With r²SCAN+U, we obtain for CuFeO2 in I213, cubic a total magnetic moment per atom of 0.00 μB per atom. In the lab, CuFeO2 (delafossite, rhombohedral, R-3m) shows a saturation moment per atom of 1.25 μB (powder, in a saturating field, 8 K, pulsed-field magnetization). With r²SCAN+rVV10, we obtain for CuInGe2P4 in P-42c, tetragonal a total magnetic moment per atom of 0.00 μB per atom. Calculations on YTi3N5 in C2/m, monoclinic with DFT-r2SCAN yield a total magnetic moment per atom of 0.00 μB per atom. With DFT-r2SCAN, we obtain for GaSi5 in Pmma, orthorhombic a total magnetic moment per atom of 0.00 μB per atom.